| Crystal | Symmetry | System | Method | Remark | Result | measured |
|---|---|---|---|---|---|---|
| Ni4SeTe3 | P-6m2, no. 187 | - | DFT (PBE) | - | E_form -0.19 eV per atom | - |
| PbCa2F6 | P-3m1, no. 164 | - | DFT (PBE) | - | E_form -3.55 eV per atom | - |
| SrSc2HfO6 | Imm2, no. 44 | at 4 GPa | DFT (PBEsol) | - | effective mass of electrons 1.30 m₀ | - |
| Ag2MgHgAs2S6 | P1, no. 1 | - | mBJ | - | hole eff. mass (directional harmonic avg.) 1.323 m₀ | - |
| D1a WNi4 | - | - | DFT (PBE) | doubtful: it includes the strain energy of another functional's geometry | E_form -0.10 eV per atom | - |
| In4Te2SeS | Fmm2, no. 42 | at 4 GPa | DFT (PBEsol) | - | calculated band gap 0.00 eV | - |
| Lu2AsBi | R-3m, no. 166 | - | SCAN | - | density of states N(E) averaged over approximately EF ± 0.2 eV 0.165 states/eV per atom; avg. Fermi velocity vF 7.255 10⁵ m/s | - |
| rock-salt TaC | Fm-3m | - | DFT (PBE) | - | B0 328 GPa | bulk modulus 344 GPa (room-temperature experiment of Brown et al. 1966) |
| La3Ta2N3O4 | I-4m2 | -0.75% uniaxial strain along [110] | DFT (r2SCAN) | - | density of states N(E) averaged over approximately EF ± 0.4 eV 0.255 states/eV per atom; E_strain 0.509 meV atom⁻¹; uniaxial stress (tension positive) -1.520 GPa | - |
| Cd2SeS | P-4m2, no. 115 | - | r²SCAN+rVV10 | - | C33 68.77 GPa; C44 22.55 GPa; Poisson's ratio (Voigt–Reuss–Hill average) 0.380; speed of sound (longitudinal, polycrystalline) 3.887 km s⁻¹; S-wave velocity of the polycrystalline material 1.710 km s⁻¹; Debye temperature ΘD from the average sound velocity 192.0 K | - |
| PbSiN2 | P3m1 | - | PBE+D3(BJ) | - | volume 15.1 Å³ per atom | - |
| In2GaAlO6 | P-6m2, no. 187 | +0.75% [0001] uniaxial strain | DFT (PBE) | - | E_strain 0.414 meV atom⁻¹; uniaxial stress (tension positive) 1.494 GPa | - |
| germanium monoxide | - | sheet | hybrid DFT (HSE06) | - | IP 6.29 eV | - |
| Cd2SeTe | R3m, no. 160 | biaxial ε∥ = +3%, (0001) plane | PET-OMat-S (machine-learned potential) | - | E_strain 12.62 meV atom⁻¹; mean in-plane normal stress in the tension-positive convention 1.974 GPa | - |
| MnCoPd2 | Pmmm | -1.2% biaxial strain in the (100) plane | PET-OMat-S (machine-learned potential) | - | volume 13.8 Å³ per atom | - |
| Cd3ZnS3Se | P3m1 | - | PET-OMat-S (machine-learned potential) | - | C44 16.68 GPa; Poisson's ratio (Voigt–Reuss–Hill average) 0.342; speed of sound (longitudinal, polycrystalline) 4.086 km s⁻¹; S-wave velocity of the polycrystalline material 2.003 km s⁻¹; Debye temperature ΘD from the average sound velocity 227.4 K | - |
| Ge3C | R3m, no. 160 | - | DFT (PBEsol) | doubtful | avg. Fermi velocity vF 4.701 10⁵ m/s | - |
| LuGaO3 | C2/m | - | SevenNet-0 (machine-learned potential) | - | volume 13.2 Å³ per atom | - |
| GeSiO4 | Cc, no. 9 | - | hybrid DFT (HSE06) | - | calculated band gap 6.09 eV | - |
| Mg5ZnO6 | C2/m | -1% biaxial strain in the (001) plane | DFT (PBE) | - | volume 9.5 Å³ per atom | - |
| cerium(IV) germanate | I41/a, no. 88 | - | SevenNet-0 (machine-learned potential) | - | volume 12.4 Å³ per atom | - |
| SnGeSi8 | R3m, no. 160 | - | GFN1-xTB (tight binding) | without LO-TO splitting | highest phonon wavenumber at q = 0 (without LO–TO splitting) 466 cm^-1 | - |
| TaMo2 | Fmmm | +1.5% biaxial strain in the (001) plane | DFT (LDA) | - | density of states N(E) averaged over approximately EF ± 0.2 eV 0.548 states/eV per atom | - |
| Mg2CdPAs | P3m1 | - | PET-OMAD-S (machine-learned potential) | without LO-TO splitting | highest phonon wavenumber at q = 0 (without LO–TO splitting) 298 cm^-1 | - |